Calculated properties

According to PBE, Ti₂CdPb (No. 47) (+0.75% biaxial strain in the (001) plane) has a lowest optical phonon frequency at Γ (imaginary shown as negative) of 63.50 cm⁻¹.
According to r2SCAN, KMgSb (No. 129) has a lowest optical phonon frequency at Γ (imaginary shown as negative) of 79.40 cm⁻¹.
At the LDA level, Tl4SnS4 (P-43m) shows a lowest optical phonon frequency at Γ (imaginary shown as negative) of 23.08 cm⁻¹.
At the PBE level, B2 TiRu (No. 221) (+2.4% uniaxial strain along [110]) shows a lowest optical phonon frequency at Γ (imaginary shown as negative) of 205.0 cm⁻¹.
According to PET-MAD-S 1.6 (machine-learned potential), MgAlSe2I (P2/m) has a lowest optical phonon frequency at Γ (imaginary shown as negative) of 47.99 cm⁻¹.
At the PBEsol level, TiTa₂ (No. 227) shows a lowest optical phonon frequency at Γ (imaginary shown as negative) of 44.42 cm⁻¹.
According to PBEsol, Sr₄Bi₂O (No. 139) has a lowest optical phonon frequency at Γ (imaginary shown as negative) of -51.62 cm⁻¹.
According to PBE, CaAl₂Si₂ (No. 164) (+1% biaxial strain in the (0001) plane) has a lowest optical phonon frequency at Γ (imaginary shown as negative) of 113.3 cm⁻¹.
At the PET-OMat-S (machine-learned potential) level, Ag3In (P-3m1) (-1.2% biaxial strain in the (0001) plane) shows a lowest optical phonon frequency at Γ (imaginary shown as negative) of 56.70 cm⁻¹.
At the r2SCAN+D3(BJ) level, orthorhombic SiS₂ shows a lowest optical phonon frequency at Γ (imaginary shown as negative) of 81.09 cm⁻¹.
According to CHGNet 0.3.0 (machine-learned potential), a two-dimensional structure of SnI₂ (on the lattice of GeI2) has a lowest optical phonon frequency at Γ (imaginary shown as negative) of 20.95 cm⁻¹.
At the SevenNet-l3i5 (machine-learned potential) level, InAlSb₂ (No. 31) (+1.5% biaxial strain in the (100) plane) shows a lowest optical phonon frequency at Γ (imaginary shown as negative) of 31.26 cm⁻¹.
According to PET-OMAD-S+D3(BJ) (machine-learned potential), Bi2SeTe2 (R3m) has a lowest optical phonon frequency at Γ (imaginary shown as negative) of 46.22 cm⁻¹.
According to PBEsol, cubic SrTiO3 (Pm-3m) (at 16 GPa) has a lowest optical phonon frequency at Γ (imaginary shown as negative) of 130.3 cm⁻¹, a mean electronic dielectric constant ε_∞ of 6.198, a static refractive index n(0) averaged over directions of 2.490 and a birefringence (n_e − n_o) of 0.000. Measurements on SrTiO3 (Pm-3m) at ambient pressure find an electronic permittivity of 6.2 (square of refractive index) and a refractive index of 2.4254 (at 560 nm, 293 K). Measurements on SrTiO3 (phase not stated) at ambient pressure find a size of the birefringence of 0.0024 (single crystal, fully 18O-substituted, approximate low-temperature maximum, under 1.40 kV/cm along [110], rotating analyzer).
According to PET-OMAD-S (machine-learned potential), a two-dimensional structure of MoW₂S₆ has a lowest optical phonon frequency at Γ (imaginary shown as negative) of 141.2 cm⁻¹.
According to SevenNet-l3i5 (machine-learned potential), MnFe2Pd4Co5 (Pmm2) has a lowest optical phonon frequency at Γ (imaginary shown as negative) of -34.28 cm⁻¹.
According to revPBE+D3(BJ), wurtzite BeO (remark: doubtful) has a lowest optical phonon frequency at Γ (imaginary shown as negative) of 407.9 cm⁻¹.
At the SevenNet-l3i5 (machine-learned potential) level, TaMoCo4 (F-43m) shows a lowest optical phonon frequency at Γ (imaginary shown as negative) of 54.46 cm⁻¹.
At the PBEsol level, Al₄AsSb₃ (No. 215) shows a lowest optical phonon frequency at Γ (imaginary shown as negative) of 64.75 cm⁻¹.
According to MACE-MPA-0+D3(BJ) (machine-learned potential), In2Ga2AlSb5 (R3m) (+1.5% biaxial strain in the (0001) plane, other dimensions held) has a lowest optical phonon frequency at Γ (imaginary shown as negative) of 28.27 cm⁻¹.
According to SevenNet-l3i5 (machine-learned potential), Na₈GaNbO₈ (No. 12) has a lowest optical phonon frequency at Γ (imaginary shown as negative) of -116.0 cm⁻¹.
According to PET-OMAD-S (machine-learned potential), cubic CaZrO₃ has a lowest optical phonon frequency at Γ (imaginary shown as negative) of -177.0 cm⁻¹.
According to SevenNet-0 (machine-learned potential), InPO₄ (No. 152) has a lowest optical phonon frequency at Γ (imaginary shown as negative) of 36.68 cm⁻¹.
According to r2SCAN, SnGe2Si3N8 (Pm) (-2.4% biaxial strain in the (010) plane) has a lowest optical phonon frequency at Γ (imaginary shown as negative) of 93.11 cm⁻¹, a mean electronic dielectric constant ε_∞ of 4.617 and a static refractive index n(0) averaged over directions of 2.149.